{"compound": "AlB2-type chromium diboride", "method": "r2SCAN meta-GGA", "net moment [μB per atom]": 0.67}
{"compound": "germanium disulfide", "space_group": "I4̄2d, no. 122", "method": "rSCAN", "energy of formation [eV per atom]": -0.42, "measured": "GeS2 (P21/c): formation enthalpy = -125 kJ/mol (at 298 K, by fluorine bomb calorimetry)"}
{"compound": "Ti6AlSn", "space_group": "P-3m1", "system": "2 + 2 superlattice", "method": "DFT (PBEsol)", "energy of formation [eV per atom]": -0.32}
{"compound": "6R-tantalum disulfide", "method": "r2SCAN+rVV10", "density of states within about 0.4 eV of the Fermi level [states/eV per atom]": 0.504}